{"compound": "rhombohedral Pb₇STe₆", "space_group": "#166", "method": "HSE06 hybrid DFT", "remark": "doubtful: it includes the strain energy of another functional's geometry", "formation energy [eV/atom]": -0.47}
{"compound": "monoclinic Cu₂SiS₃", "system": "+1.5% biaxial strain in the (001) plane", "method": "HSE06 hybrid DFT", "theoretical minimum direct band gap [eV]": 2.498, "m_h* (harmonic average over directions) [m₀]": 0.853, "energy relative to the unstrained structure [meV per atom]": 3.821, "average of the two in-plane principal stresses (tension taken as positive) [GPa]": 2.244, "experiment": "unstrained Cu2SiS3 (Cc): band gap = 2.56 eV (powder)"}
{"compound": "LaPdSb2", "space_group": "P4/nmm", "system": "on the lattice of UPdSb2", "method": "HSE06 hybrid DFT", "theoretical bandgap [eV]": 0.00}
{"compound": "orthorhombic CH₃PbNO", "space_group": "#62", "method": "r2SCAN+D3(BJ)", "mass density [g/cm3]": 4.279, "⟨d_NN⟩ [Å]": 1.502, "length of lattice vector a [Å]": 8.163, "lattice constant b [Å]": 6.782, "c-axis length [Å]": 7.073, "average distance from the Pb site to its 3 nearest neighbors [Å]": 1.737}
{"compound": "tetragonal RhNi₂Cu₂Al₅", "space_group": "#99", "system": "+1% biaxial strain in the (001) plane", "method": "r2SCAN+SOC", "electronic density of states near the Fermi level (within about 0.2 eV) [states/eV per atom]": 0.349, "average of the two in-plane principal stresses (tension taken as positive) [GPa]": 1.812}
{"compound": "monoclinic AgHSe", "space_group": "#9", "method": "HSE06 hybrid DFT", "theoretical minimum direct band gap [eV]": 1.578, "median ħω of optical transitions [eV]": 5.403}
{"compound": "trigonal ZrNbC", "space_group": "#164", "system": "at 10 GPa", "method": "SevenNet-l3i5 (machine-learned potential)", "volume per atom [Å3/atom]": 15.2}
{"compound": "Co3Sn2Pd2Ni", "space_group": "P-4m2", "method": "revTPSS", "net magnetic moment μ [μ_B/atom]": 0.56}
{"compound": "monoclinic ordered Sn₁.₅Si₁.₅P₄", "space_group": "#6", "method": "r2SCAN meta-GGA", "formation energy [eV/atom]": 0.11}
{"compound": "trigonal Ni₂Pd₄Cu₃Sn₃", "space_group": "#156", "system": "on the lattice of Ni2Ag4Cu3Sn3", "method": "r2SCAN meta-GGA", "theoretical bandgap [eV]": 0.00}
{"compound": "In6BAsP2Sb4", "space_group": "Cm", "method": "PET-MAD-S 1.6 (machine-learned potential)", "lowest optical-branch frequency at the BZ center (negative for an imaginary mode) [cm-1]": -111.6}
{"compound": "Mo3Co3Ag2", "space_group": "Pmm2", "method": "HSE06 hybrid DFT", "remark": "doubtful", "volume per atom [Å3/atom]": 15.0}
{"compound": "TiSe2", "space_group": "R-3m", "method": "r2SCAN+rVV10", "length of lattice vector a [Å]": 3.544, "c-axis length [Å]": 37.09, "mass density [g/cm3]": 5.081, "⟨d_NN⟩ [Å]": 2.551, "shortest interatomic distance involving Ti [Å]": 2.550, "experiment": "TiSe2 (hexagonal, P-3m1): density = 5.26 g/cm³"}
{"compound": "LuRuZn4", "space_group": "F-43m", "method": "rev-vdW-DF2", "theoretical bandgap [eV]": 0.00}
{"compound": "hexagonal TaFeAs", "space_group": "#189", "method": "MS1", "remark": "doubtful: it relaxed to a cell whose proportions differ from the given one's by over 8%", "electronic density of states near the Fermi level (within about 0.2 eV) [states/eV per atom]": 0.575, "spin polarisation of the electronic states near the Fermi level [%]": 28.82, "highest spin magnetic moment among all atomic sites [Bohr magnetons]": 1.710}
{"compound": "tetragonal Zr₄Ti₄CdAg₃", "space_group": "#107", "system": "on the lattice of Zr4Ti4CuAg3", "method": "r2SCAN meta-GGA", "electronic density of states near the Fermi level (within about 0.4 eV) [states/eV per atom]": 0.787}